DFT results

cubic Ru2NbSi (Fm-3m) | DFT-r2SCAN (remark: the magnetic order is undecided) | largest site-resolved magnetic moment 0.42 μ_B | Fermi-level spin polarization magnitude 0.00 %
Cu9Al4 (P-43m) | DFT-r2SCAN | shear modulus 79 GPa | Young's modulus 201 GPa [measured: Young's modulus = 155 GPa]